Q: What does DFT-PBEsol give for H₄FeO₂Br₂ (C2/m) (up-up-down-down spin configuration)?
A: The density of states within about 0.4 eV of the Fermi level is 0.321 states/eV per atom, the largest spin moment on one atom is 3.496 μB and the energy relative to the parallel start is 0.06 meV per Fe atom.

Q: What does PBEsol+SOC give for Rh5Cu3 (Cmmm)?
A: The density of states within about 0.2 eV of the Fermi level is 1.354 states/eV per atom.

Task: estimate the DFT-r2SCAN result for intermetallic Ba₂Pt₃HgSn₄ (P-4m2).
Answer: formation energy -0.8 eV per atom

Measurements on KrF2 (solid) find a density of 3.24 g/cm³.
Q: What does r²SCAN+D3(BJ) give for KrF₂ (Fm-3m)?
A: The density is 3.716 g/cm³, the mean distance to the nearest neighbour is 2.605 Å, the lattice constant a is 6.016 Å and the shortest distance from Kr to another atom is 2.605 Å.

Q: What does DFT-HSE06 give for the manganese rhodium oxide MnRh₃O₈ (R-3m)?
A: The magnetic moment is 0.2 μB per atom.

Task: estimate the DFT-r2SCAN result for Mg3Al3Si2TaO14 (P321) (remark: doubtful).
Answer: electron effective mass 3.48 electron masses

Q: What does DFT-r2SCAN give for CrPt6Sn (P4/mmm)?
A: The density of states within about 0.2 eV of the Fermi level is 1.018 states/eV per atom, the spin polarisation near the Fermi level is 45.00 % and the largest spin moment on one atom is 3.064 μB.

Task: estimate the DFT-HSE06 result for YZrSbO6 (P312).
Answer: calculated band gap 4.9 eV

Task: estimate the DFT-HSE06 result for PtAu (Pm-3m).
Answer: density of states within about 0.2 eV of the Fermi level 0.491 states/eV per atom and mean Fermi velocity 6.764 10⁵ m/s

Q: What does DFT-PBEsol give for K7Ag5Sb4O16 (P2)?
A: The electron effective mass is 0.51 electron masses.

Task: estimate the DFT-r2SCAN result for the barium nickel silver silicide Ba₂NiAg₃Si₂ (P3m1).
Answer: lattice constant a 4.400 Å, lattice constant c 11.38 Å, density 6.203 g/cm³, mean distance to the nearest neighbour 2.727 Å, shortest distance from Ag to its first shell of neighbours 2.596 Å and longest distance from Ag to its first shell of neighbours 2.772 Å

Task: estimate the DFT-r2SCAN result for intermetallic Sr₂RuAgZn₆ (C2/m).
Answer: formation energy -0.1 eV per atom

Q: What does DFT-PBEsol give for In6Al3GaP10 (Pm) (-4.5% biaxial strain in the (100) plane, other dimensions held)?
A: The electron effective mass is 0.37 electron masses.

Task: estimate the r²SCAN+D3(BJ) result for C₄H₃ClN₂ (P2₁/c) (remark: doubtful: it includes the strain energy of another functional's geometry).
Answer: formation energy 0.0 eV per atom

Task: estimate the DFT-PBEsol result for the cesium lithium lutetium iodide Cs₂LiLuI₆ (Fm-3m) (remark: doubtful).
Answer: hole mass (harmonic mean over directions) 0.805 m_e

Task: estimate the DFT-PBEsol result for Pt2NiAl3 (R3m).
Answer: density of states within about 0.2 eV of the Fermi level 0.472 states/eV per atom

In the lab, unstrained FeGe2 (I4/mcm) shows an ordered moment of 1.2 μB (for Fe).
Task: estimate the DFT-PBEsol result for CuAl2-type FeGe₂ (+1.5% [001] uniaxial strain, lateral dimensions fixed).
Answer: density of states within about 0.2 eV of the Fermi level 0.531 states/eV per atom, spin polarisation near the Fermi level -26.51 %, largest spin moment on one atom 1.185 μB, energy relative to the unstrained cell 2.773 meV/atom and uniaxial stress, positive in tension 4.252 GPa

Q: What does MS1 give for CdNbF6 (Fm-3m) (on the lattice of PbNbF6) (remark: doubtful: the average over energy may be far from the value at the Fermi level itself, and can even change the other way)?
A: The density of states within about 0.2 eV of the Fermi level is 1.595 states/eV per atom.

Task: estimate the PBEsol+DMFT result for the barium vanadium oxide BaV₃O₈ (C2/m) (biaxially strained by +2% in the (001) plane, cell otherwise fixed).
Answer: largest lasting moment of a d shell in the paramagnet 0.933 μB and largest instantaneous moment of a d shell 1.530 μB

Task: estimate the MACE-MPA-0 (machine-learned potential) result for intermetallic MgLa₂CoAg (P4/mmm).
Answer: shear modulus (Hill average) 15.32 GPa, Young's modulus (Hill average) 40.56 GPa, elastic constant C11 56.93 GPa, elastic constant C12 29.75 GPa, elastic constant C13 23.39 GPa and elastic constant C33 79.90 GPa

Task: estimate the r²SCAN+D3(BJ) result for AuS₂Cl (C222₁) (fixed AuS₂Br cell).
Answer: calculated smallest direct gap 1.300 eV

Task: estimate the DFT-PBEsol result for intermetallic IrMn₇ (Fm-3m) (uniaxial [001] strain of +1%).
Answer: volume 11 Å³ per atom

Task: estimate the DFT-PBEsol result for Y2Pt4PbGa (P-3m1).
Answer: formation energy -0.9 eV per atom

Q: What does DFT-HSE06 give for the hafnium vanadium oxide Hf₃VO₈ (P-4m2)?
A: The calculated band gap is 1.4 eV.